[rMS-RPBEl] Ba2 Se3 (P-1, triclinic): atomic volume = 35 Å³/atom
[rev-vdW-DF2] As4S3 (R-3m) (remark: doubtful: it relaxed to a cell whose proportions differ from the given one's by over 8%): atomic volume = 21 Å³/atom [experimental value: As4S3 (Pnma): volume 26.08 Å³/atom (diffraction)]
[SevenNet-l3i5 (machine-learned potential)] Ba2CuNi3P8 (P-4m2): atomic volume = 18 Å³/atom
[PBEsol] Sr3MoO6 (P21/c), -1% biaxial strain in the (100) plane: atomic volume = 14 Å³/atom
[HSE06] Ga1 N4 Sc1 Y2 (Pmm2, orthorhombic): atomic volume = 13 Å³/atom
[optPBE-vdW] Ba1 K1 Mo6 S6 (P-6, hexagonal): atomic volume = 21 Å³/atom
[PET-OMat-S (machine-learned potential)] Cr1 Ru3 (Pm-3m, cubic), +1.6% strain applied along the [001] axis: atomic volume = 13 Å³/atom
[WC] Nb1 Ta1 Zr1 (P3m1, trigonal), -2.4% isotropic strain within the (0001) plane: atomic volume = 19 Å³/atom
[r2SCAN] wurtzite zinc polonide, +3% isotropic strain within the (0001) plane: atomic volume = 33 Å³/atom [experimental value: unstrained ZnPo (F-43m): volume 31.39 Å³/atom (diffraction)]
[PET-OMat-S+D3(BJ) (machine-learned potential)] tetradymite-type Bi2Se2Te, +4.5% isotropic strain within the (11-20) plane: atomic volume = 32 Å³/atom [experimental value: unstrained Bi2Se2Te (R-3m): volume 29.43 Å³/atom (diffraction)]
[HSE06] Hg1 Mg5 S4 Se2 (P3m1, trigonal), -4.5% isotropic strain within the (11-20) plane: atomic volume = 23 Å³/atom
[HSE06+D3] C10H10Cl2CdN6O2 (P-1, triclinic): atomic volume = 11 Å³/atom
[PBEsol] NbC (niobium carbide) (P-6m2, hexagonal), +0.8% strain applied along the [0001] axis: atomic volume = 11 Å³/atom [experimental value: unstrained NbC (Fm-3m): volume 11.16 Å³/atom (diffraction)]
[PBEsol] Cr1 F6 Hf1 (I4/mmm, tetragonal), pressurized to 6 GPa: atomic volume = 16 Å³/atom
[rev-vdW-DF2] Cd1 Mg1 O6 Sn4 (Pm, monoclinic): atomic volume = 18 Å³/atom
[PET-OMAD-S (machine-learned potential)] O4 Ru1 Si1 (Cmmm, orthorhombic): atomic volume = 9 Å³/atom
[PBEsol] Hg2 P4 Sr3 (C2/m, monoclinic), +2% isotropic strain within the (010) plane: atomic volume = 25 Å³/atom
[rVV10] Sb4TeSe3I4 (P3m1): atomic volume = 35 Å³/atom
[PET-OMat-S (machine-learned potential)] Co1 Mo2 Ni2 Si4 (P3m1, trigonal): atomic volume = 14 Å³/atom
[r2SCAN] Zn3STe2 (P3m1): atomic volume = 25 Å³/atom
[HSE06] TlPS3 (Immm): atomic volume = 27 Å³/atom [experimental value: volume 24.65 Å³/atom (diffraction)]
[PBEsol] Pb5 Se7 Sn2 (Immm, orthorhombic), Immm atomic arrangement with 48% mixed pairs: atomic volume = 28 Å³/atom
[optPBE-vdW] Au4 Ti1 (I4/m, tetragonal): atomic volume = 18 Å³/atom
[SevenNet-l3i5 (machine-learned potential)] As3 Cs2 P1 Ru4 (Amm2, orthorhombic): atomic volume = 25 Å³/atom